Calculated properties

Calculations on RbKNaSb (space group F-43m) with HSE06 hybrid DFT yield a calculated smallest direct gap of 1.44 eV.
With r²SCAN+rVV10, we obtain for BaRaTe4 (space group #97) a calculated smallest direct gap of 1.48 eV.
With HSE06 hybrid DFT, we obtain for Cs2ThAs2 (space group Ibam) a calculated smallest direct gap of 1.69 eV.
With HSE06 hybrid DFT, we obtain for Cl3NaSr (space group #148) a calculated smallest direct gap of 6.69 eV.
With HSE06 hybrid DFT, we obtain for LiHSO4 (space group P1) a calculated smallest direct gap of 8.00 eV.
With r2SCAN meta-GGA, we obtain for cubic SrF2 (space group Fm-3m) a calculated smallest direct gap of 7.70 eV.
With r²SCAN+rVV10, we obtain for FFe2K3Te4 (space group #44) a calculated smallest direct gap of 0.42 eV.
With r²SCAN+U, we obtain for NiTcO3 (space group R-3) a calculated smallest direct gap of 1.88 eV.
Calculations on AgCd2GaS4 (space group #31) with HSE06 hybrid DFT yield a calculated smallest direct gap of 2.25 eV. Experiment gives AgCd2GaS4 (Pmn21) a band gap of 2.28 eV (single crystal, 297 K, optical absorption edge).
Calculations on CrCuF5 (space group #15) with r2SCAN meta-GGA yield a calculated smallest direct gap of 1.25 eV.
Calculations on AgAuSe (space group #70) with HSE06 hybrid DFT yield a calculated smallest direct gap of 1.40 eV.
Calculations on CrGeO3 (space group #14) with r²SCAN+U yield a calculated smallest direct gap of 0.64 eV.
Calculations on Ag2IKS (space group #42) with HSE06 hybrid DFT yield a calculated smallest direct gap of 2.00 eV.
Calculations on Cl7Na3Th (space group #186) with r²SCAN+rVV10 yield a calculated smallest direct gap of 4.41 eV.
Calculations on Cs2PdTe2 (space group #71) with HSE06 hybrid DFT yield a calculated smallest direct gap of 1.99 eV.
Calculations on BaSrZr2O6 (space group I-42m) with HSE06 hybrid DFT yield a calculated smallest direct gap of 5.08 eV, a ρ of 5.86 g/cm³ and a decomposition energy (negative if stable) of 13 meV/atom.
Calculations on Br2Cu (space group #12) with HSE06+D3 yield a calculated smallest direct gap of 2.08 eV, a ρ of 5.05 g/cm³ and a decomposition energy (negative if stable) of -115 meV/atom. Experimentally, it has a density of 4.77 g/cm³ (monoclinic).
Calculations on CO6Si2 (space group #5) with r²SCAN0 yield a calculated smallest direct gap of 8.34 eV, a ρ of 1.98 g/cm³ and a decomposition energy (negative if stable) of 88 meV/atom.
With r2SCAN meta-GGA, we obtain for GeMn2O4 (space group #62) a calculated smallest direct gap of 1.34 eV.
With HSE06 hybrid DFT, we obtain for GaIrW (space group #216) a calculated smallest direct gap of 0.53 eV.
With HSE06 hybrid DFT, we obtain for AsCl7GaLi (space group #186) a calculated smallest direct gap of 5.05 eV.
Calculations on TlCuThSe3 (space group Cmcm) with HSE06 hybrid DFT yield a calculated smallest direct gap of 2.51 eV.
With HSE06 hybrid DFT, we obtain for ClF3Si (space group #160) a calculated smallest direct gap of 8.09 eV.
Calculations on Ga3IrSe3 (space group #8) with HSE06 hybrid DFT yield a calculated smallest direct gap of 2.30 eV.
With HSE06 hybrid DFT, we obtain for F2La4O6 (space group #35) a calculated smallest direct gap of 4.33 eV.
With r2SCAN meta-GGA, we obtain for KB2O3F (space group P3) a calculated smallest direct gap of 6.33 eV.
Calculations on As4AuRbSi4 (space group #10) with HSE06 hybrid DFT yield a calculated smallest direct gap of 1.22 eV.
Calculations on PtSnSe (space group Pca21) with HSE06 hybrid DFT yield a calculated smallest direct gap of 0.90 eV.
Calculations on Ba(NH2)I (space group Pnma) with r²SCAN+rVV10 yield a calculated smallest direct gap of 2.98 eV.
Calculations on InMg2N4Sb (space group #31) with HSE06 hybrid DFT yield a calculated smallest direct gap of 2.24 eV.
With HSE06 hybrid DFT, we obtain for TlAlSi2O6 (space group I4/mcm) a calculated smallest direct gap of 5.15 eV.
Calculations on BaFe2O4 (space group #182) with r²SCAN+U yield a calculated smallest direct gap of 3.72 eV.